Compound; Space group; System; Functional; Result; lab value
1T-HfS2; P-3m1; +1.5% biaxial strain in the (0001) plane; HSE06+D3(BJ); calculated band gap 1.65 eV; unstrained HfS2 (P-3m1): band gap = 2.06 eV (20 K, transmittance and thermoreflectance)
Ba2MgO6Se; Fm-3m, #225; -; AM05; calculated E_g^dir 0.897 eV; -